Computed values

| crystal | symmetry | system | method | remark | result | lab value |
|---|---|---|---|---|---|---|
| hexagonal Mo₄AlGeC₂ | P6̄m2, no. 187 | substitutional Sb impurity at the Ge site, 1/4 substitution | r2SCAN meta-GGA | - | DOS near E_F (about ±0.4 eV) 0.576 states/eV per atom | - |
| tetragonal CaPtZnAl₂ | I4mm, no. 107 | (100) facet, 12.4 Å thick | HSE06 hybrid DFT | - | DOS near E_F (about ±0.2 eV) 0.456 states/eV per atom | - |
| Ir3Co | P-6m2 | Al substituting for Co, 1 in 9 | r2SCAN meta-GGA | - | a-axis lattice constant 2.703 Å; cell length c 8.596 Å; average nearest-neighbor distance at the 12-coordinate dopant site 2.669 Å; lattice volume change on a per-atom basis 0.368 % | - |
| tetragonal Sm₂Ti₂O₅S₂ | I4/mmm, no. 139 | - | MACE-MPA-0 (machine-learned potential) | - | volume per atom 15.6 Å³/atom | volume 15.22 Å³/atom (diffraction) |
| HfSn2SiO8 | Immm | - | HSE06 hybrid DFT | - | average electron effective mass 0.33 m_e | - |
| orthorhombic Au₃Sb₂ | Pbam, no. 55 | (010) facet, 4.2 Å thick | HISS+SOC | - | calculated energy band gap 0.00 eV | - |
| hexagonal Y₃Ir₂NiAl₃ | P6̄2m, no. 189 | - | MACE-MPA-0 (machine-learned potential) | - | lowest q = 0 optical phonon frequency ν_opt (minus sign if imaginary) 69.19 cm⁻¹ | - |
| trigonal Fe₅Ge | P3̄m1, no. 164 | neutral Fe-on-Ge antisite, 36 atoms per supercell | r2SCAN+rVV10 | - | DOS near E_F (about ±0.4 eV) 0.527 states/eV per atom; spin polarisation in the vicinity of the Fermi level -31.73 %; net μ_spin per cell 80.58 μ_B; highest spin magnetic moment among all atomic sites 2.864 μ_B | - |
| fluorite-type PtAl2 | Fm-3m | Cr substituting for Pt, 1 in 8 | HSE06 hybrid DFT | doubtful: it includes the strain energy of another functional's geometry | energy of substitution 4.23 eV | - |
| orthorhombic Mg₆CdZnO₈ | Cmmm, no. 65 | neutral H interstitial, 32 atoms per supercell | r2SCAN meta-GGA | - | calculated width of the largest electronic gap close to E_F 1.941 eV; calculated HOMO-LUMO energy gap ΔE_HL 0.000 eV | - |
| Y5GaAl4 | P4/mmm | (110) surface, 10.1 Å film | HISS | - | electron work function 3.33 eV | - |
| KMnCl3 | P4/mbm | - | r2SCAN meta-GGA | not the ground state | stiffness matrix element C44 19.38 GPa; highest spin magnetic moment among all atomic sites 4.554 μ_B; ν (Hill average) 0.287; polycrystalline longitudinal sound velocity 4.804 km/s; transverse acoustic velocity v_T in polycrystalline form 2.628 km/s; Debye temperature derived from elastic moduli 299.3 K | KMnCl3 (α, Pnma): ordered moment 4.6 μB (for Mn) |